## Sc4Mg2HfTaAs8 [Cmmm], (101)-oriented surface
r2SCAN meta-GGA results
work function: 4.10 eV

## Zr4N5 [C2/m]
r2SCAN meta-GGA results
net magnetic moment: 0.00 μB/atom

## Bi4Ga2O9 [P21/c], carriers: electrons
HSE06 with spin-orbit coupling where it matters, over all directions results
mean electron effective mass: 1.61 m_e

## CsGaTe2 [C2/c], (110)-oriented surface
r2SCAN meta-GGA results
surface energy: 0.10 J/m2

## LiNiAl2 [P4/mmm], (102)-oriented surface, no spin
r2SCAN meta-GGA results
work function: 4.22 eV

## VFeBi [F-43m]
r2SCAN meta-GGA results
volume: 19.2 Å³/atom

## Li2ZrN2 [R-3m]
r2SCAN meta-GGA results
formation energy: -0.95 eV/atom

## minium (Pb3O4), neutral V_{Pb}
r2SCAN meta-GGA results
change of the net moment by a vacancy: 0.00 μB

## Si2ON2 [Imm2]
HSE06 hybrid DFT results
computed least direct gap: 6.41 eV

## Ta2WAu [P4/mmm], (001)-oriented surface
r2SCAN meta-GGA results
remark: on the Ta side of (001), O next to Ta, H to Ta and W
energy of H2O's fragments side by side in r2SCAN: -2.37 eV

## Ag12Mo4O17 [R-3m]
r²SCAN+U results
bulk modulus: 70 GPa

## NaLiZn2As2 [I-42d]
r2SCAN meta-GGA results
shear modulus: 30 GPa
Young's modulus: 76 GPa

## K2CuSiO4 [Pca21]
r2SCAN meta-GGA results
formation energy: -2.03 eV/atom

## ZrCuH [P4/nmm]
r2SCAN meta-GGA results
shear modulus: 59 GPa
Young's modulus: 155 GPa

## La4Sc4AsSe10Br [P1], (001)-oriented surface
r2SCAN meta-GGA results
surface energy: 0.55 J/m2

## Ti5W7O20(PO4)8 [P-1]
r²SCAN+U results
bulk modulus: 56 GPa

## HfNi5 [F-43m], (111) surface
r2SCAN meta-GGA results
surface energy: 2.36 J/m2

## SbPO4 [P21/m]
HSE06 hybrid DFT results
formation energy: -1.94 eV/atom

## YCuMgS3 [Pnma]
a hybrid's calculation of manganese's light (HSE06 ΔSCF on r²SCAN+U's structure, scaled to measurement) results
energy of Mn²⁺'s emission: 1.83 eV

## Sc3RuBr4 [I41/a]
r²SCAN+rVV10 results
net magnetic moment: 0.06 μB/atom

## CuGeO3 [C2/m], (100) surface, another cut
r²SCAN+U+rVV10 results
surface energy: 0.35 J/m2

## BaFeSi4O10 [P4/ncc]
r²SCAN+U results
bulk modulus: 89 GPa
measured: bulk modulus = 62 GPa (gillespite I (tetragonal), single crystal, isothermal, static compression)

## Th3Sc3Hf4Pt7Au3Pb7Sn3 [R3m]
r²SCAN+rVV10 results
formation energy: -0.85 eV/atom

## TlIn7Ga16N24 [Pm]
HSE06 hybrid DFT results
volume: 12.6 Å³/atom